Relaxed structures from a DFT study of Bi on S's site in Sb2S3 (Pnma)

They can include metastable forms and reference structures, such as a clean host or a free molecule. Learned potentials proposed many of the starting structures, and made any amorphous part.

A periodic cell (1 Bi, 35 S and 24 Sb atoms, atomic moments summing to 0.7 μB), relaxed in r2SCAN+rVV10 with forces of up to 0.10 eV/Å left:
60
Lattice="0 0 -11.2231 0 -11.4668 0 -11.522 0 0" pbc="T T T"
Sb -7.686 -10.257 -11.209
Sb -3.853 -10.264 -11.187
Sb -9.59 -6.861 -10.437
Sb -5.75 -6.856 -10.395
Sb -1.915 -6.871 -10.429
S -5.79 -1.473 -10.256
S -9.63 -1.469 -10.243
S -1.955 -1.475 -10.243
S -9.626 -9.12 -9.422
S -1.887 -9.119 -9.386
S -5.757 -9.105 -9.335
Sb -7.703 -2.59 -9.018
Sb -3.868 -2.604 -9.022
Sb -0.026 -2.619 -9.026
S -11.508 -6.188 -8.669
S -7.702 -6.214 -8.638
S -3.81 -6.211 -8.627
S -7.68 -0.571 -7.475
S -3.869 -0.582 -7.476
S -0.012 -0.618 -7.485
Sb -11.501 -8.261 -7.254
Sb -7.64 -8.284 -7.224
Sb -3.828 -8.286 -7.229
S -9.592 -3.564 -6.715
S -1.93 -3.564 -6.722
S -5.764 -3.5 -6.671
S -9.572 -7.202 -5.893
S -5.744 -7.212 -5.899
S -1.886 -7.23 -5.89
Sb -9.58 -1.299 -5.761
Sb -1.961 -1.299 -5.768
Sb -5.767 -1.223 -5.723
Sb -11.514 -4.627 -4.927
Sb -7.666 -4.61 -4.919
Sb -3.843 -4.617 -4.917
Bi -0.016 -10.319 -4.626
S -3.911 -10.091 -4.56
S -7.655 -10.073 -4.549
S -3.845 -2.333 -3.958
S -0.009 -2.335 -3.988
S -7.686 -2.329 -3.947
Sb -5.772 -8.95 -3.372
Sb -9.446 -8.736 -3.38
Sb -2.116 -8.799 -3.339
S -9.604 -5.199 -3.156
S -1.909 -5.208 -3.156
S -5.751 -5.225 -3.147
S -5.76 -10.909 -1.705
S -9.563 -10.817 -1.742
S -1.975 -10.839 -1.729
Sb -9.59 -3.169 -1.655
Sb -5.745 -3.197 -1.651
Sb -1.905 -3.183 -1.653
S -0.009 -7.94 -0.964
S -7.621 -7.957 -0.862
S -3.886 -7.967 -0.848
S -11.504 -4.288 -0.391
S -7.674 -4.291 -0.39
S -3.814 -4.301 -0.384
Sb -11.51 -10.225 -0.051

A periodic cell (1 Bi, 35 S and 24 Sb atoms, charge +1), relaxed in r2SCAN+rVV10 with forces of up to 0.25 eV/Å left:
60
Lattice="0 0 -11.2231 0 -11.4668 0 -11.522 0 0" pbc="T T T"
Sb -3.865 -10.3 -11.195
Sb -7.585 -10.138 -11.128
Sb -9.599 -6.861 -10.442
Sb -1.933 -6.867 -10.401
Sb -5.765 -6.805 -10.408
S -9.628 -1.43 -10.216
S -5.794 -1.428 -10.207
S -1.962 -1.45 -10.202
S -5.879 -9.183 -9.467
S -9.608 -9.096 -9.372
S -1.872 -9.087 -9.261
Sb -7.709 -2.563 -8.985
Sb -3.871 -2.573 -8.968
Sb -0.017 -2.555 -8.99
S -3.9 -6.275 -8.603
S -11.501 -6.203 -8.608
S -7.668 -6.205 -8.639
Sb -0.02 -8.351 -7.443
S -3.853 -0.564 -7.413
S -0.001 -0.567 -7.408
S -7.676 -0.548 -7.428
Sb -7.612 -8.264 -7.218
Sb -3.824 -8.312 -7.108
S -9.596 -3.573 -6.686
S -1.922 -3.539 -6.67
S -5.762 -3.485 -6.628
S -9.512 -7.143 -5.95
S -1.89 -7.339 -5.863
S -5.739 -7.187 -5.825
Sb -9.545 -1.309 -5.74
Sb -1.959 -1.284 -5.702
Sb -5.753 -1.219 -5.669
Sb -7.663 -4.581 -4.862
Sb -3.849 -4.608 -4.882
Sb 0.001 -4.615 -4.896
S -3.853 -10.06 -4.497
S -7.596 -10.046 -4.514
Bi -11.346 -10.435 -4.267
S -0.006 -2.353 -3.925
S -7.681 -2.304 -3.885
S -3.842 -2.324 -3.915
Sb -9.317 -8.416 -3.709
Sb -5.727 -8.877 -3.355
Sb -2.054 -8.756 -3.254
S -9.608 -5.181 -3.113
S -5.75 -5.207 -3.099
S -1.914 -5.225 -3.12
S -10.01 -10.981 -2.033
S -5.729 -10.871 -1.656
S -2.038 -10.866 -1.699
Sb -9.604 -3.156 -1.6
Sb -5.75 -3.186 -1.601
Sb -1.908 -3.209 -1.61
S -7.68 -7.91 -0.9
S -0.047 -7.949 -0.915
S -3.838 -7.972 -0.789
S -11.509 -4.284 -0.322
S -7.668 -4.272 -0.327
S -3.828 -4.298 -0.322
Sb -0.034 -10.303 -0.155

A periodic cell (1 Bi, 35 S and 24 Sb atoms, charge +3), relaxed in r2SCAN+rVV10:
60
Lattice="0 0 -11.2231 0 -11.4668 0 -11.522 0 0" pbc="T T T"
Sb -11.466 -10.334 -11.165
Sb -1.892 -6.956 -10.529
Sb -9.632 -6.892 -10.449
Sb -5.731 -6.813 -10.354
S -9.58 -1.455 -10.213
S -1.917 -1.544 -10.194
S -5.77 -1.444 -10.209
S -5.814 -9.202 -9.644
S -1.898 -9.188 -9.452
S -9.57 -9.165 -9.425
Sb -7.675 -2.55 -8.982
Sb -11.426 -2.575 -8.867
Sb -3.876 -2.608 -8.873
S -11.488 -6.265 -8.715
S -7.641 -6.27 -8.678
S -3.873 -6.282 -8.725
Sb -11.324 -8.383 -7.443
S -7.65 -0.563 -7.391
S -3.811 -0.563 -7.443
S -11.499 -0.519 -7.421
Sb -3.867 -8.35 -7.196
Sb -7.613 -8.31 -7.148
S -1.895 -3.49 -6.723
S -9.56 -3.445 -6.655
S -5.711 -3.463 -6.624
S -9.581 -7.313 -5.958
S -1.944 -7.23 -6.028
S -5.705 -7.209 -5.875
Sb -1.885 -1.252 -5.7
Sb -5.71 -1.155 -5.65
Sb -9.54 -1.199 -5.638
Sb -11.371 -4.611 -4.952
Sb -3.868 -4.419 -5.005
Sb -7.625 -4.601 -4.812
S -3.857 -10.154 -4.69
S -7.629 -10.015 -4.497
S -11.512 -2.366 -3.938
S -7.659 -2.297 -3.897
S -3.788 -2.234 -3.915
Bi -1.405 -9.769 -3.778
Sb -2.881 -7.276 -3.537
Sb -5.688 -8.992 -3.331
S -9.559 -5.257 -3.127
S -5.728 -5.174 -3.138
S -1.698 -5.179 -3.085
Sb -9.374 -8.94 -2.991
S -9.673 -11.073 -1.813
S -5.672 -11.023 -1.768
S -1.857 -11.139 -1.665
Sb -9.573 -3.215 -1.606
Sb -5.726 -3.178 -1.594
S -7.767 -8.149 -1.206
Sb -1.868 -3.065 -1.215
S -11.498 -8.07 -0.964
S -3.776 -8.035 -0.962
S -3.813 -4.351 -0.318
S -7.643 -4.291 -0.347
S -11.438 -4.324 -0.233
Sb -7.532 -10.425 -0.079
Sb -3.779 -10.338 -0.002

A periodic cell (1 Bi, 71 S and 48 Sb atoms, charge +3), relaxed in r2SCAN+rVV10:
120
Lattice="0 11.4668 -11.2231 0 -11.4668 -11.2231 -11.522 0 -11.2231" pbc="T T T"
Sb -9.522 -1.299 -28.21
S -7.687 1.568 -26.948
S -7.722 -2.295 -26.351
Bi -11.333 0.517 -26.19
Sb -9.53 2.841 -25.653
S -9.587 -5.279 -25.53
S -9.617 6.281 -25.528
S -9.58 0.625 -24.278
S -5.741 0.592 -24.148
Sb -9.634 -3.237 -24.041
Sb -5.805 -3.188 -24.002
S -7.636 3.548 -23.312
S -7.684 -4.302 -22.724
S -7.686 7.218 -22.726
Sb -3.776 1.168 -22.488
Sb -11.519 1.332 -22.294
Sb -7.475 1.309 -22.276
Sb -9.667 -6.902 -21.709
Sb -9.589 4.653 -21.632
Sb -5.766 4.653 -21.606
S -9.625 -1.402 -21.416
S -5.801 -1.387 -21.378
S -1.96 -1.43 -21.403
S -9.608 10.028 -21.403
S -9.651 -9.15 -20.655
S -9.646 2.348 -20.669
S -5.767 2.302 -20.664
S -1.913 2.327 -20.604
Sb -3.879 -2.522 -20.152
Sb -7.67 8.93 -20.184
Sb -7.727 -2.509 -20.14
S -7.678 -6.31 -19.868
S -3.886 -6.26 -19.859
S -7.701 5.223 -19.87
S -3.868 5.182 -19.823
S -7.714 -0.503 -18.586
S -3.843 -0.501 -18.581
S -0.017 -0.514 -18.616
S -7.711 10.95 -18.602
Sb -0.016 3.197 -18.538
Sb -7.709 3.179 -18.331
Sb -7.683 -8.352 -18.207
Sb -3.836 3.169 -18.246
S -1.93 -3.5 -17.856
S -9.622 7.925 -17.908
S -9.632 -3.435 -17.82
S -5.792 -3.417 -17.816
S -5.763 8.032 -17.83
S -9.592 -7.205 -17.111
S -5.758 -7.155 -17.077
S -1.958 -7.188 -17.096
S -1.881 4.218 -17.094
S -9.655 4.278 -17.126
S -5.825 4.314 -17.084
Sb -9.635 -1.161 -16.853
Sb -2.002 -1.243 -16.94
Sb -5.828 -1.17 -16.807
Sb -5.719 10.279 -16.812
Sb -3.889 -4.56 -16.066
Sb -7.709 -4.537 -16.076
Sb -7.662 6.884 -16.073
Sb -3.851 6.923 -16.105
Sb -0.024 -4.708 -16.031
S -7.788 1.448 -15.788
S -3.871 -10.004 -15.737
S -3.943 1.644 -15.645
S -0.003 -2.463 -15.057
S -7.7 -2.269 -15.08
S -3.847 -2.285 -15.096
S -3.865 9.187 -15.101
Sb -1.95 -8.891 -14.496
Sb -5.735 -8.847 -14.478
Sb -9.695 2.57 -14.522
Sb -5.956 2.644 -14.523
S -1.968 -5.271 -14.306
S -5.785 -5.197 -14.307
S -5.776 6.276 -14.322
S -1.956 6.266 -14.309
Sb -2.239 2.872 -14.165
S -1.779 0.613 -13.177
S -1.922 -10.924 -12.976
S -9.694 0.533 -12.996
S -5.908 0.567 -12.996
Sb -9.632 -3.169 -12.794
Sb -5.759 -3.184 -12.795
Sb -1.925 -3.228 -12.815
Sb -1.963 8.284 -12.782
S -3.897 3.461 -12.337
S -0.04 -7.995 -12.155
S -7.777 3.468 -12.162
S -0.006 3.54 -12.175
S -3.819 -7.983 -12.139
S -3.859 -4.287 -11.511
S -0.015 -4.303 -11.522
S -3.893 7.204 -11.503
S -0.031 7.208 -11.513
Sb -7.842 1.147 -11.291
Sb -0.035 -10.262 -11.152
Sb -4.12 1.222 -11.202
Sb -1.988 -6.869 -10.394
Sb -5.899 4.653 -10.335
Sb -1.914 4.669 -10.314
S -5.737 -1.378 -10.174
S -1.919 -1.391 -10.203
S -5.737 2.251 -9.56
S -1.964 2.314 -9.509
Sb -0.009 -2.502 -8.953
Sb -3.811 -2.504 -8.929
Sb -0.025 8.932 -8.938
S -0.001 -6.211 -8.644
S -0.055 5.239 -8.636
S -3.847 -0.504 -7.364
S -0.017 -0.504 -7.385
Sb -3.856 3.174 -7.087
Sb -0.041 3.154 -7.135
S -1.927 -3.432 -6.597
Sb -1.918 -1.158 -5.631
Sb -0.02 -4.537 -4.854
S -0.063 1.446 -4.55
S -0.026 -2.287 -3.843

A periodic cell (1 Bi, 35 S and 24 Sb atoms, charge +4, atomic moments summing to 0.7 μB), relaxed in r2SCAN+rVV10 with forces of up to 0.12 eV/Å left:
60
Lattice="0 0 -11.2231 0 -11.4668 0 -11.522 0 0" pbc="T T T"
Sb -9.492 -6.726 -10.293
S -5.755 -1.377 -10.257
S -9.618 -1.34 -10.269
Sb -1.927 -6.781 -10.18
Sb -5.752 -6.732 -10.223
S -1.927 -1.503 -10.196
S -5.839 -9.172 -9.664
S -9.599 -9.106 -9.65
S -1.877 -9.106 -9.373
Sb -7.692 -2.452 -9.064
Sb -11.444 -2.541 -8.951
Sb -3.89 -2.606 -8.945
S -7.665 -6.274 -8.556
S -11.436 -6.22 -8.58
S -3.902 -6.265 -8.533
Sb -11.434 -8.458 -7.467
S -7.656 -0.561 -7.376
S -3.821 -0.605 -7.428
S -11.507 -0.542 -7.382
Sb -3.84 -8.515 -7.148
Sb -7.664 -8.444 -6.961
S -1.877 -3.633 -6.819
S -5.743 -3.551 -6.645
S -9.542 -3.476 -6.639
S -1.839 -7.581 -5.966
S -9.613 -7.339 -5.922
S -5.713 -7.255 -5.886
Sb -1.895 -1.413 -5.756
Sb -5.691 -1.256 -5.649
Sb -9.551 -1.209 -5.639
Sb -11.36 -4.621 -5.046
Sb -3.91 -4.607 -5.044
S -3.972 -10.176 -4.76
Sb -7.643 -4.646 -4.838
S -7.588 -9.912 -4.443
Bi -1.457 -10.081 -4.161
S -3.773 -2.386 -3.981
S -0.013 -2.389 -3.997
S -7.662 -2.363 -3.87
Sb -5.605 -8.829 -3.352
S -5.703 -5.244 -3.151
S -9.592 -5.264 -3.14
S -1.796 -5.101 -3.115
Sb -9.363 -8.708 -3.045
Sb -2.033 -7.529 -2.599
S -9.759 -10.9 -1.934
S -1.943 -11.111 -1.782
S -5.67 -10.901 -1.8
Sb -9.574 -3.212 -1.656
Sb -5.7 -3.198 -1.667
Sb -1.865 -3.067 -1.281
S -7.721 -7.998 -1.236
S -0.092 -7.861 -1.059
S -3.822 -7.933 -0.842
S -7.635 -4.248 -0.381
S -3.798 -4.328 -0.308
Sb -0.029 -10.292 -0.158
S -11.457 -4.29 -0.24
Sb -7.625 -10.257 -0.088
Sb -3.881 -10.348 -0.063

A periodic cell (1 Bi, 35 S and 24 Sb atoms, charge +1), relaxed in r2SCAN+rVV10 with forces of up to 0.24 eV/Å left:
60
Lattice="0 0 -11.2231 0 -11.4668 0 -11.522 0 0" pbc="T T T"
Sb -11.469 -10.332 -11.207
Sb -3.91 -10.2 -11.192
Sb -9.573 -6.882 -10.453
Sb -5.75 -6.856 -10.452
Sb -1.911 -6.905 -10.515
S -1.933 -1.453 -10.19
S -9.585 -1.437 -10.169
S -5.774 -1.443 -10.201
S -5.64 -9.185 -9.475
S -1.924 -9.137 -9.425
S -9.572 -9.087 -9.294
Sb -3.849 -2.586 -8.969
Sb -7.669 -2.568 -8.935
Sb -11.516 -2.55 -8.947
S -7.599 -6.265 -8.656
S -3.84 -6.218 -8.704
S -0.012 -6.242 -8.671
Sb -11.408 -8.354 -7.435
S -7.652 -0.554 -7.386
S -3.853 -0.57 -7.428
S 0 -0.536 -7.39
Sb -3.906 -8.278 -7.316
Sb -7.664 -8.288 -7.134
S -1.905 -3.56 -6.69
S -9.574 -3.473 -6.641
S -5.724 -3.482 -6.607
S -1.931 -7.17 -6.022
S -9.61 -7.276 -5.919
S -5.742 -7.174 -5.863
Sb -1.954 -1.296 -5.747
Sb -9.555 -1.224 -5.651
Sb -5.753 -1.206 -5.649
Sb -11.455 -4.58 -4.876
Sb -7.621 -4.583 -4.868
Sb -3.816 -4.576 -4.851
S -7.826 -10.048 -4.525
S -4.044 -10.037 -4.545
Bi -0.511 -10.345 -4.077
S -11.504 -2.313 -3.898
S -7.666 -2.3 -3.904
S -3.811 -2.314 -3.865
Sb -2.474 -8.207 -3.799
Sb -5.927 -8.89 -3.405
Sb -9.618 -8.795 -3.183
S -9.565 -5.214 -3.106
S -5.742 -5.208 -3.097
S -1.84 -5.176 -3.101
S -1.577 -11.075 -1.797
S -9.535 -10.888 -1.696
S -5.809 -10.896 -1.724
Sb -9.559 -3.203 -1.58
Sb -5.721 -3.181 -1.589
Sb -1.863 -3.145 -1.58
S -3.815 -7.978 -0.963
S -11.473 -8.021 -0.899
S -7.681 -8.002 -0.854
S -11.466 -4.278 -0.295
S -7.634 -4.299 -0.308
S -3.803 -4.284 -0.329
Sb -7.645 -10.326 -0.016

A periodic cell (1 Bi, 35 S and 24 Sb atoms, charge +2, atomic moments summing to 0.7 μB), relaxed in r2SCAN+rVV10 with forces of up to 0.23 eV/Å left:
60
Lattice="0 0 -11.2231 0 -11.4668 0 -11.522 0 0" pbc="T T T"
Sb -0.002 -10.355 -11.137
Sb -1.957 -6.94 -10.583
Sb -9.644 -6.896 -10.503
Sb -5.772 -6.864 -10.451
S -1.887 -1.472 -10.175
S -9.549 -1.435 -10.156
S -5.729 -1.421 -10.17
S -5.728 -9.211 -9.564
S -1.964 -9.17 -9.476
S -9.6 -9.125 -9.381
Sb -3.811 -2.569 -8.92
Sb -11.464 -2.547 -8.904
Sb -7.628 -2.543 -8.896
S -3.891 -6.249 -8.773
S -7.642 -6.278 -8.722
S -0.035 -6.257 -8.747
Sb -11.418 -8.342 -7.45
S -11.489 -0.517 -7.37
S -7.613 -0.525 -7.36
S -3.779 -0.547 -7.384
Sb -3.95 -8.294 -7.309
Sb -7.687 -8.278 -7.149
S -1.854 -3.513 -6.667
S -5.684 -3.452 -6.59
S -9.529 -3.445 -6.618
S -1.972 -7.166 -6.093
S -9.646 -7.258 -5.965
S -5.765 -7.151 -5.915
Sb -1.872 -1.263 -5.708
Sb -9.501 -1.201 -5.612
Sb -5.702 -1.179 -5.618
Sb -7.569 -4.559 -4.858
Sb -11.399 -4.576 -4.849
Sb -3.764 -4.534 -4.837
S -4.038 -10 -4.58
S -7.842 -9.984 -4.52
Bi -0.731 -10.235 -3.939
S -11.468 -2.304 -3.881
S -7.624 -2.281 -3.882
S -3.747 -2.268 -3.862
Sb -2.63 -8.026 -3.787
Sb -5.914 -8.913 -3.366
S -9.523 -5.222 -3.096
S -5.692 -5.188 -3.093
S -1.795 -5.168 -3.092
Sb -9.582 -8.858 -3.045
S -5.818 -10.947 -1.775
S -1.714 -11.134 -1.736
S -9.618 -10.987 -1.724
Sb -9.522 -3.214 -1.556
Sb -5.687 -3.178 -1.565
Sb -1.829 -3.15 -1.509
S -7.779 -8.083 -1.035
S -3.814 -8.058 -1.027
S -11.518 -8.076 -0.935
S -11.425 -4.295 -0.268
S -7.595 -4.294 -0.296
S -3.775 -4.292 -0.302
Sb -7.664 -10.38 -0.055
Sb -3.917 -10.279 -0.001

A periodic cell (1 Bi, 35 S and 24 Sb atoms, charge +4, atomic moments summing to 0.7 μB), relaxed in r2SCAN+rVV10:
60
Lattice="0 0 -11.2231 0 -11.4668 0 -11.522 0 0" pbc="T T T"
Sb -11.469 -10.317 -11.174
Sb -3.807 -10.308 -11.197
Sb -1.9 -6.947 -10.527
Sb -9.641 -6.877 -10.444
Sb -5.742 -6.801 -10.355
S -1.899 -1.547 -10.185
S -9.576 -1.445 -10.221
S -5.742 -1.411 -10.18
S -5.822 -9.198 -9.641
S -9.594 -9.162 -9.423
S -1.905 -9.172 -9.435
Sb -7.663 -2.529 -8.983
Sb -11.409 -2.602 -8.889
Sb -3.862 -2.614 -8.877
S -11.49 -6.25 -8.711
S -7.654 -6.269 -8.685
S -3.885 -6.267 -8.723
Sb -11.328 -8.366 -7.446
S -7.663 -0.556 -7.378
S -3.753 -0.569 -7.402
S -11.485 -0.54 -7.42
Sb -3.889 -8.333 -7.215
Sb -7.616 -8.299 -7.131
S -1.873 -3.514 -6.751
S -9.547 -3.462 -6.645
S -5.709 -3.458 -6.638
S -9.585 -7.306 -5.953
S -1.965 -7.218 -6.021
S -5.717 -7.188 -5.881
Sb -1.833 -1.293 -5.716
Sb -9.52 -1.208 -5.631
Sb -5.698 -1.149 -5.634
Sb -3.879 -4.415 -5.071
Sb -11.351 -4.63 -4.961
Sb -7.622 -4.605 -4.82
S -3.948 -10.168 -4.714
S -7.636 -9.993 -4.47
S -3.733 -2.224 -3.966
S -0.001 -2.376 -3.946
S -7.65 -2.297 -3.897
Bi -1.517 -9.961 -3.831
Sb -2.815 -7.275 -3.539
Sb -5.709 -8.989 -3.294
S -5.691 -5.168 -3.151
S -9.545 -5.248 -3.132
S -1.675 -5.213 -3.06
Sb -9.406 -8.913 -2.981
S -9.689 -11.059 -1.811
S -5.684 -11.02 -1.753
S -1.891 -11.195 -1.658
Sb -9.561 -3.202 -1.604
Sb -5.703 -3.181 -1.593
S -7.773 -8.14 -1.209
Sb -1.862 -3.052 -1.184
S -11.52 -8.058 -0.978
S -3.774 -8.024 -0.954
S -7.621 -4.274 -0.356
S -3.81 -4.348 -0.296
S -11.424 -4.321 -0.233
Sb -7.552 -10.419 -0.083

A periodic cell (1 Bi, 71 S and 48 Sb atoms, charge +2, atomic moments summing to 0.7 μB), relaxed in r2SCAN+rVV10:
120
Lattice="0 11.4668 -11.2231 0 -11.4668 -11.2231 -11.522 0 -11.2231" pbc="T T T"
Sb -11.435 3.113 -29.93
Sb -9.557 -1.204 -28.076
Sb -11.514 -4.59 -27.278
S -7.612 1.502 -26.905
S -7.689 -2.289 -26.322
S -9.597 6.238 -25.566
S -9.597 -5.227 -25.548
Sb -9.411 2.616 -25.457
S -9.516 0.476 -24.16
S -5.705 0.537 -24.184
Sb -9.614 -3.217 -24.008
Sb -5.771 -3.205 -24.027
S -7.693 3.4 -23.519
S -11.509 3.403 -23.439
S -7.683 -4.318 -22.755
S -11.516 7.184 -22.75
S -7.683 7.199 -22.761
Sb -3.837 1.179 -22.498
Sb -7.672 1.162 -22.404
Sb -9.72 4.563 -21.713
Sb -9.508 -6.867 -21.625
Sb -5.762 4.69 -21.596
S -9.587 -1.458 -21.403
S -5.752 -1.452 -21.405
S -1.916 -1.452 -21.419
S -9.607 10.049 -21.403
S -9.578 2.312 -20.694
S -5.784 2.38 -20.677
S -9.651 -9.12 -20.561
S -1.912 2.368 -20.647
Sb -3.834 -2.568 -20.162
Sb -11.512 8.932 -20.152
Sb -7.671 -2.562 -20.134
Sb -7.682 8.962 -20.15
S -3.845 -6.288 -19.954
S -7.6 -6.33 -19.884
S -7.718 5.282 -19.931
S -3.903 5.285 -19.938
S -7.669 -0.528 -18.631
S -3.832 -0.537 -18.627
S -0.018 -0.514 -18.6
Sb -3.997 3.193 -18.569
S -7.694 10.959 -18.58
Sb -7.754 3.229 -18.484
Sb -7.646 -8.337 -18.285
S -5.753 -3.457 -17.854
S -1.919 -3.525 -17.894
S -9.594 -3.45 -17.873
S -9.605 8.017 -17.839
S -5.762 8.043 -17.828
S -2.035 4.346 -17.309
S -1.928 -7.173 -17.159
S -9.676 4.299 -17.168
S -5.839 4.289 -17.16
S -9.599 -7.337 -17.141
S -5.708 -7.162 -17.094
Sb -1.956 -1.267 -16.94
Sb -9.611 -1.191 -16.874
Sb -5.793 -1.195 -16.877
Sb -5.738 10.303 -16.828
Sb -11.514 -4.564 -16.109
Sb -7.672 -4.572 -16.107
Sb -3.843 -4.575 -16.058
Sb -7.673 6.904 -16.085
Sb -3.861 6.942 -16.106
S -3.793 -10.036 -15.775
S -7.824 1.421 -15.843
S -4.063 1.452 -15.817
Bi -0.515 1.155 -15.232
S -11.506 -2.298 -15.131
S -7.687 -2.301 -15.126
S -3.822 -2.288 -15.106
S -0.023 -2.325 -15.077
Sb -2.513 3.294 -15.087
S -3.841 9.193 -15.089
Sb -5.949 2.58 -14.653
Sb -9.682 2.575 -14.595
Sb -5.67 -8.888 -14.497
Sb -1.919 -8.888 -14.545
S -5.769 -5.199 -14.326
S -1.927 -5.236 -14.312
S -5.764 6.255 -14.335
S -1.885 6.312 -14.342
S -1.647 0.331 -13.09
S -1.915 -10.92 -12.984
S -9.683 0.546 -13.034
S -5.881 0.556 -13.039
Sb -9.602 -3.207 -12.823
Sb -5.767 -3.179 -12.803
Sb -1.922 -3.186 -12.817
Sb -1.912 8.31 -12.775
S -3.808 -7.994 -12.19
S -0.002 -7.983 -12.164
S -7.774 3.456 -12.162
S -3.876 3.452 -12.224
S -3.83 7.172 -11.551
S -3.869 -4.273 -11.53
S -0.011 -4.297 -11.528
Sb -7.717 1.112 -11.377
Sb -0.034 -10.285 -11.254
Sb -0.022 1.105 -11.249
Sb -3.956 1.238 -11.178
Sb -1.872 -6.89 -10.552
Sb -1.978 4.526 -10.528
Sb -5.734 4.551 -10.475
S -5.769 -1.396 -10.182
S -1.92 -1.44 -10.185
S -5.724 2.208 -9.561
S -1.964 2.246 -9.544
Sb -3.842 -2.515 -8.923
Sb -0.003 -2.544 -8.92
S -0.018 -6.213 -8.671
S -0.047 5.186 -8.75
S -3.849 -0.505 -7.383
S -0.003 -0.519 -7.406
Sb -3.835 3.18 -7.156
Sb -0.025 3.175 -7.211
S -1.927 -3.439 -6.641
Sb -1.909 -1.172 -5.662
S -0.044 1.43 -4.587

A periodic cell (72 S and 48 Sb atoms), relaxed in r2SCAN+rVV10:
120
Lattice="0 11.4668 -11.2231 0 -11.4668 -11.2231 -11.522 0 -11.2231" pbc="T T T"
Sb -9.605 -1.166 -28.073
S -7.677 1.451 -26.988
S -7.682 -2.294 -26.312
Sb -9.611 2.537 -25.728
S -9.608 -5.209 -25.552
S -9.604 6.258 -25.554
S -9.609 0.508 -24.221
S -5.76 0.52 -24.21
Sb -9.611 -3.191 -24.026
Sb -5.761 -3.191 -24.03
S -7.699 3.429 -23.46
S -7.684 -4.288 -22.766
S -7.689 7.188 -22.763
Sb -7.708 1.184 -22.45
Sb -3.856 1.183 -22.477
Sb -9.595 -6.893 -21.674
Sb -9.625 4.553 -21.705
Sb -5.759 4.582 -21.658
S -9.604 -1.443 -21.393
S -5.757 -1.443 -21.397
S -1.92 -1.442 -21.395
S -9.607 10.03 -21.39
S -9.609 -9.154 -20.681
S -9.608 2.299 -20.699
S -5.778 2.304 -20.697
S -1.927 2.321 -20.684
Sb -7.678 -2.538 -20.131
Sb -3.837 -2.533 -20.126
Sb -7.684 8.941 -20.129
S -7.671 -6.257 -19.928
S -3.846 -6.249 -19.942
S -7.692 5.226 -19.936
S -3.862 5.227 -19.926
S -7.682 -0.517 -18.612
S -3.842 -0.516 -18.607
S -0.004 -0.516 -18.604
S -7.688 10.952 -18.594
Sb -7.677 -8.276 -18.388
Sb -7.691 3.195 -18.445
Sb -3.852 3.208 -18.415
Sb -0.005 3.195 -18.435
S -9.603 -3.439 -17.851
S -5.763 -3.434 -17.843
S -1.923 -3.435 -17.84
S -9.605 8.034 -17.833
S -5.762 8.029 -17.832
S -9.596 -7.18 -17.154
S -1.927 -7.167 -17.15
S -9.622 4.283 -17.156
S -5.759 -7.162 -17.143
S -5.778 4.276 -17.134
S -1.934 4.287 -17.148
Sb -9.605 -1.179 -16.857
Sb -5.761 -1.166 -16.866
Sb -1.92 -1.171 -16.85
Sb -5.761 10.293 -16.843
Sb -7.684 -4.555 -16.084
Sb -3.842 -4.556 -16.078
Sb 0.001 -4.553 -16.079
Sb -7.677 6.907 -16.078
Sb -3.841 6.904 -16.088
S -3.84 -10.018 -15.775
S -7.702 1.437 -15.783
S -3.862 1.429 -15.774
S -0.01 1.445 -15.788
S -7.687 -2.289 -15.1
S -3.843 -2.289 -15.093
S -0.01 -2.291 -15.086
S -3.843 9.17 -15.096
Sb -5.766 -8.924 -14.498
Sb -1.934 -8.926 -14.507
Sb -9.617 2.544 -14.543
Sb -5.776 2.542 -14.53
Sb -1.933 2.532 -14.535
S -5.765 -5.204 -14.329
S -1.926 -5.209 -14.327
S -5.759 6.253 -14.329
S -1.917 6.257 -14.332
S -1.923 -10.94 -12.978
S -9.626 0.536 -12.992
S -5.788 0.521 -12.998
S -1.929 0.519 -13.001
Sb -9.612 -3.187 -12.807
Sb -5.769 -3.185 -12.807
Sb -1.932 -3.188 -12.807
Sb -1.921 8.271 -12.806
S -3.846 -8.016 -12.228
S -0.017 -8.006 -12.197
S -3.853 3.439 -12.234
S -0.006 3.435 -12.231
S -7.694 3.451 -12.224
S -3.852 -4.279 -11.539
S -0.011 -4.285 -11.54
S -3.837 7.176 -11.542
S -0.002 7.176 -11.539
Sb -0.039 1.149 -11.284
Sb -7.694 1.166 -11.279
Sb -0.008 -10.272 -11.209
Sb -3.873 1.187 -11.21
Sb -1.905 -6.896 -10.478
Sb -5.766 4.565 -10.473
Sb -1.943 4.561 -10.474
S -5.767 -1.428 -10.169
S -1.923 -1.438 -10.174
S -5.756 2.294 -9.5
S -1.939 2.292 -9.495
Sb -3.843 -2.531 -8.914
Sb -0.001 -2.539 -8.908
Sb -0.002 8.928 -8.9
S -0.01 -6.234 -8.704
S -0.017 5.214 -8.724
S -3.846 -0.515 -7.383
S -0.008 -0.518 -7.387
Sb -3.845 3.202 -7.182
Sb -0.014 3.198 -7.2
S -1.926 -3.44 -6.623
Sb -1.922 -1.17 -5.643
Sb -0.008 -4.565 -4.859
S -0.016 1.436 -4.56
S -0.003 -2.295 -3.883
